First-principles data

## Cu2ZnSiS4 (space group Pmn21), on the r2SCAN structure
r2SCAN with independent particles and HSE06's gap, where absorption reaches 1 per μm results
theoretical optical gap E_opt: 2.94 eV
experimental value: band gap 2.97 eV (wurtz-stannite, 300 K, indirect)

## CoBr2 (space group P-3m1, trigonal), cell and atomic positions from r²SCAN+U+rVV10
r2SCAN+U+rVV10 with independent particles and G0W0's gap, where absorption reaches 1 per μm results
remark: by direct transitions alone, 0.40 eV above the indirect gap
theoretical optical gap E_opt: 3.31 eV
experimental value: CoBr2 (P-3m1): band gap 3.0 eV (film, 1 layer, scanning tunnelling spectroscopy)

## CsBiGeS4 (space group P21/c, monoclinic), cell and ions relaxed in r2SCAN+rVV10
r2SCAN+rVV10 with independent particles and HSE06's gap, where absorption reaches 1 per μm results
remark: by direct transitions alone, 0.32 eV above the indirect gap
theoretical optical gap E_opt: 2.90 eV
experimental value: CsBiGeS4 (monoclinic): band gap 2.28 eV

## Cs2ZnGe3S8 (space group P21/c), on the r2SCAN+rVV10 structure
G0W0 and the Bethe-Salpeter equation, for the lowest exciton, which may be dark or indirect results
remark: it relaxed far from the starting structure; estimated for the indirect exciton, with the direct one at 3.49 eV
theoretical optical gap E_opt: 3.40 eV
experimental value: Cs2ZnGe3S8 (phase not stated): band gap 3.32 eV

## α-GeSe (space group Pnma), on the r2SCAN+rVV10 structure
r2SCAN+rVV10 with independent particles and G0W0's gap, where absorption reaches 1 per μm results
theoretical optical gap E_opt: 2.03 eV
experimental value: band gap 1.2 eV (optical)

## CsSmGeSe4 (space group P212121, orthorhombic), cell and ions relaxed in r2SCAN+rVV10
r2SCAN+rVV10 with independent particles and HSE06's gap, where absorption reaches 1 per μm results
remark: by direct transitions alone, 0.18 eV above the indirect gap; 4f levels left out
theoretical optical gap E_opt: 2.75 eV
experimental value: band gap 2.2 eV

## FeBr2 (space group P-3m1, trigonal), cell and atomic positions from r²SCAN+U+rVV10
r2SCAN+U+rVV10 with independent particles and HSE06's gap, where absorption reaches 1 per μm results
remark: by direct transitions alone, 0.16 eV above the indirect gap
theoretical optical gap E_opt: 3.15 eV

## T′-phase Nd2CuO4, at the r2SCAN geometry
r2SCAN with independent particles and HSE06's gap, where absorption reaches 1 per μm results
remark: by direct transitions alone, 0.79 eV above the indirect gap; 4f levels left out
theoretical optical gap E_opt: 3.13 eV

## cubic Cs2AgBiCl6, cell and ions relaxed in r2SCAN+rVV10
r2SCAN+rVV10 with independent particles and HSE06's gap, where absorption reaches 1 per μm results
remark: by direct transitions alone, 1.08 eV above the indirect gap
theoretical optical gap E_opt: 3.83 eV
experimental value: band gap 2.77 eV (cubic double perovskite, powder, optical absorption)

## Tl4PbTe3 (space group I4/mcm), on the r2SCAN+rVV10 structure
r2SCAN+rVV10 with independent particles and HSE06's gap, where absorption reaches 1 per μm results
theoretical optical gap E_opt: 1.13 eV
experimental value: band gap 0.19 eV (tetragonal, single crystal, ellipsometry / UV-vis diffuse reflectance)

## Ba2GdInSe5 (space group Cmc21, orthorhombic), cell and ions relaxed in r2SCAN+rVV10
r2SCAN+rVV10 with independent particles and HSE06's gap, where absorption reaches 1 per μm results
theoretical optical gap E_opt: 2.14 eV
experimental value: band gap 2.24 eV (diffuse reflectance)

## Bi3O4Cl (space group C2/c), on the r2SCAN structure
G0W0 and the Wannier-Mott model, for the lowest exciton, which may be dark or indirect results
remark: with the binding by the Wannier–Mott model
theoretical optical gap E_opt: 3.86 eV
experimental value: optical gap 2.79 eV (at an unstated temperature, on a powder)

## Bi2O2Se (space group I4/mmm, tetragonal), at the r2SCAN geometry
r2SCAN with spin-orbit coupling, by independent particles and with the shift to HSE06's gap, where absorption reaches 1 per μm results
remark: by direct transitions alone, 0.81 eV above the indirect gap
theoretical optical gap E_opt: 1.65 eV

## B1 KF, at the r2SCAN geometry
r2SCAN with independent particles and G0W0's gap, where absorption reaches 1 per μm results
theoretical optical gap E_opt: 10.66 eV
experimental value: band gap 11.0 eV

## rutile MgF2, at the r2SCAN geometry
r2SCAN with independent particles and HSE06's gap, where absorption reaches 1 per μm results
theoretical optical gap E_opt: 9.79 eV
experimental value: band gap 12.0 eV

## KAg11V4O16 (space group Pbca, orthorhombic), at the r2SCAN geometry
r2SCAN with independent particles and HSE06's gap, where absorption reaches 1 per μm results
theoretical optical gap E_opt: 2.34 eV

## TlSe-type TlS, cell and ions relaxed in r2SCAN+rVV10
r2SCAN+rVV10 with independent particles and HSE06's gap, where absorption reaches 1 per μm results
remark: by direct transitions alone, 0.76 eV above the indirect gap
theoretical optical gap E_opt: 1.83 eV
experimental value: band gap 0.9 eV

## orthorhombic Ag2CrO4, at the r2SCAN geometry
r2SCAN with independent particles and HSE06's gap, where absorption reaches 1 per μm results
remark: by direct transitions alone, 0.07 eV above the indirect gap
theoretical optical gap E_opt: 2.55 eV
experimental value: band gap 1.74 eV (orthorhombic, powder, UV-vis diffuse reflectance)

## hexagonal InGaO3, at the r2SCAN geometry
r2SCAN with independent particles and HSE06's gap, where absorption reaches 1 per μm results
remark: by direct transitions alone, 0.26 eV above the indirect gap
theoretical optical gap E_opt: 3.54 eV
experimental value: InGaO3 (β-Ga2O3 type, C2/m): band gap 3.3 eV (approximate)

## AgInTe2 (space group I-42d, tetragonal), cell and ions relaxed in r2SCAN+rVV10
r2SCAN with spin-orbit coupling, by independent particles and with the shift to HSE06's gap, where absorption reaches 1 per μm results
theoretical optical gap E_opt: 0.95 eV
experimental value: band gap 0.96 eV

## ferroelectric LiNbO3, at the r2SCAN geometry
r2SCAN with independent particles and G0W0's gap, where absorption reaches 1 per μm results
remark: by direct transitions alone, 0.06 eV above the indirect gap
theoretical optical gap E_opt: 5.44 eV
experimental value: optical gap 3.78 eV

## zircon-type YAsO4 (space group I41/amd), on the r2SCAN structure
r2SCAN with independent particles and HSE06's gap, where absorption reaches 1 per μm results
theoretical optical gap E_opt: 6.49 eV

## Pb4V2O4(Se2O5)(SeO3)4 (space group Fdd2, orthorhombic), at the r2SCAN geometry
r2SCAN with independent particles and HSE06's gap, where absorption reaches 1 per μm results
theoretical optical gap E_opt: 3.67 eV

## CaF2 (space group Fm-3m), on the r2SCAN structure
r2SCAN with independent particles and HSE06's gap, where absorption reaches 1 per μm results
remark: by direct transitions alone, 0.27 eV above the indirect gap
theoretical optical gap E_opt: 9.72 eV
experimental value: band gap 11.92 eV

## CeMoO4Cl (space group Pc, monoclinic), geometry: r2SCAN+U
r2SCAN+U with independent particles and HSE06's gap, where absorption reaches 1 per μm results
theoretical optical gap E_opt: 2.83 eV

## CsCl-type TlCl, cell and ions relaxed in r2SCAN+rVV10
G0W0 and the Wannier-Mott model, for the lowest exciton, which may be dark or indirect results
remark: with the binding by the Wannier–Mott model
theoretical optical gap E_opt: 3.56 eV
experimental value: band gap 3.2 eV (cubic)

## BaCuSF (space group P4/nmm), on the r2SCAN structure
r2SCAN with independent particles and HSE06's gap, where absorption reaches 1 per μm results
theoretical optical gap E_opt: 2.96 eV
experimental value: band gap 3.2 eV (optical measurement)

## KInS2 (space group C2/c, monoclinic), cell and ions relaxed in r2SCAN+rVV10
r2SCAN+rVV10 with independent particles and HSE06's gap, where absorption reaches 1 per μm results
theoretical optical gap E_opt: 3.27 eV

## 2H-AlN, at the r2SCAN geometry
r2SCAN with independent particles and HSE06's gap, where absorption reaches 1 per μm results
theoretical optical gap E_opt: 5.67 eV
experimental value: band gap 6.02 eV (wurtzite, 298 K)

## LuCd4O(BO3)3 (space group Cm, monoclinic), at the r2SCAN geometry
r2SCAN with independent particles and HSE06's gap, where absorption reaches 1 per μm results
remark: by direct transitions alone, 0.90 eV above the indirect gap
theoretical optical gap E_opt: 4.63 eV

## Ag3CuS2 (space group I41/amd, tetragonal), at the r2SCAN geometry
r2SCAN with independent particles and HSE06's gap, where absorption reaches 1 per μm results
theoretical optical gap E_opt: 1.55 eV
experimental value: band gap 1.05 eV (tetragonal, 298 K, direct, approximate value)

## tetragonal KN3, at the r2SCAN geometry
r2SCAN with independent particles and HSE06's gap, where absorption reaches 1 per μm results
theoretical optical gap E_opt: 5.88 eV